LaLuO3 in P3m1 / AM05 / volume 14.1 A^3/atom
tetragonal Co2RuTa in P4/mmm, no. 123 / PBE / volume 13.0 A^3/atom
rock salt HfN, +0.75% biaxial strain in the (001) plane / MACE-MPA-0 (machine-learned potential) / volume 11.8 A^3/atom [expt.: unstrained HfN (Fm-3m): volume = 11.53 Å³/atom (diffraction)]
In5Al2NAs6 in Imm2 / PBE / volume 25.8 A^3/atom
orthorhombic CoRh in Imma, no. 74 / SevenNet-l3i5 (machine-learned potential) / volume 12.5 A^3/atom
MoSTe in R3m / r²SCAN+D3(BJ) / volume 21.1 A^3/atom
hexagonal CdCo in P-6m2, no. 187 / optB86b-vdW / volume 15.2 A^3/atom
cubic Cd4S3Se in P-43m, no. 215 / PBEsol / volume 25.6 A^3/atom
monoclinic Ge2IrNi3Si2 in Pm, no. 6 / PBE / volume 13.7 A^3/atom
rhombohedral AsGaInP in R3m, no. 160 / vdW-DF / volume 26.8 A^3/atom
orthorhombic BaO3Ti in Amm2, no. 38 / LDA / volume 12.3 A^3/atom [expt.: volume = 12.87 Å³/atom (diffraction)]
monoclinic H3TeCCl3 in P21/c, no. 14, +2% uniaxial strain along [010] / r²SCAN+D3(BJ) / volume 18.6 A^3/atom [expt.: unstrained H3TeCCl3 (P21/c): volume = 18.84 Å³/atom (diffraction)]
rhombohedral Mg3Se4Zn in R-3m, no. 166 / rev-vdW-DF2 / volume 20.8 A^3/atom
rhombohedral Si4Sn in R3m, no. 160 / PBEsol / volume 22.6 A^3/atom
tetragonal O3RuSr in I4/mcm, no. 140, +1.5% uniaxial strain along [100] / PBEsol / volume 12.0 A^3/atom [expt.: unstrained O3RuSr (Pnma): volume = 12.08 Å³/atom (diffraction)]
monoclinic Ba2O9SrTi3 in Cm, no. 8, +0.5% biaxial strain in the (001) plane / MACE-MPA-0+D3(BJ) (machine-learned potential) / volume 12.9 A^3/atom
shandite Ni3Pb2S2, +1% biaxial strain in the (0001) plane / PET-OMat-S (machine-learned potential) / volume 18.4 A^3/atom [expt.: unstrained Ni3Pb2S2 (R-3m): volume = 17.51 Å³/atom (diffraction)]
monoclinic Al3As2In3PSb3 in Cm, no. 8, at 1.5 GPa / CHGNet 0.3.0 (machine-learned potential) (remark: doubtful: it relaxed to a cell whose proportions differ from the given one's by over 8%) / volume 27.4 A^3/atom
monoclinic Ge3SnTe4 in C2/m, no. 12, -2.4% uniaxial strain along [100] / PBEsol / volume 26.8 A^3/atom
Pb2CuO3 in Immm / MACE-MPA-0 (machine-learned potential) / volume 15.6 A^3/atom
orthorhombic Co3Cu3La2 in Pmmm, no. 47 / PET-OMat-S (machine-learned potential) / volume 16.0 A^3/atom
Ta2WMo3C6 in Cm, +3% uniaxial strain along [001] / PBE / volume 10.9 A^3/atom
Tl2CdGeTe4 in I-42m, +2% uniaxial strain along [001] / PBEsol / volume 30.4 A^3/atom [expt.: unstrained Tl2CdGeTe4 (I-42m): volume = 31.08 Å³/atom (175 K, diffraction)]
Cd2Sc2AlGaO8 in Pm / PBEsol / volume 12.0 A^3/atom